First-principles data

We ran DFT (r2SCAN) on tetragonal perovskite rubidium cadmium chloride and found that its formation energy is -1.8 eV/atom. Experimentally, RbCdCl3 (Pnma) has a formation enthalpy of -856.3 kJ/mol (by solution calorimetry).